When K3Sb2(NO3)2F7 (C2/m) is measured, the volume is 15.31 Å³/atom (diffraction).
Q: What does r²SCAN give for K3Sb2(NO3)2F7 (#12)?
A: The volume is 15 Å³/atom.